First-principles data

Calculations on tetragonal CaTaPd6 (P4/mmm) with r²SCAN yield a ρ of 11.09 g/cc, an energy relative to competing phases of -23 meV atom⁻¹, an energy of cohesion of 4.89 eV per atom and a density of states at the Fermi level of 0.24 per eV per atom.
Calculations on rhombohedral Mg2Ge3O8 (R-3m) with r²SCAN yield an enthalpy of formation of -2.09 eV per atom.
With HSE, we obtain for tetragonal potassium tetraperoxotantalate (I-42m) a HSE06 IIR of the most intense line of 594 km/mol per formula unit, a ΣI_IR/V (all modes, HSE06) of 12.79 km/mol per Å³, a fraction of the total IR intensity in the strongest line (HSE06) of 25 % and a highest Γ-point phonon frequency without LO–TO splitting (HSE06) of 955 cm-1. Experimentally, it has a highest zone-centre phonon of 833 cm⁻¹ (powder, room-temperature Raman).
Calculations on the (1 1 1) face of tetragonal Cu2AuAsTe4 (I-42m) with r2SCAN+rVV10 yield a surface energy per unit area of 0.42 J m-2.
Calculations on the (1 0 0) face of tetragonal Li2MgF4 (P4122) with r²SCAN yield an E_vac − E_VBM of 7.91 eV.
With r²SCAN, we obtain for the (1 1 1) face of cubic Mg6Cu16Si7 (Fm-3m) a surface energy per unit area of 1.20 J m-2.
With r2SCAN+rVV10, we obtain for monoclinic Cs4ZrTe4 (C2/c) a ρ of 4.15 g/cc, an energy relative to competing phases of -25 meV atom⁻¹ and an energy of cohesion of 3.41 eV per atom.
Calculations on the (1 0 5) face of tetragonal Ba2MnZn2As2O2 (I4/mmm) with r²SCAN yield an electron work function of 2.66 eV.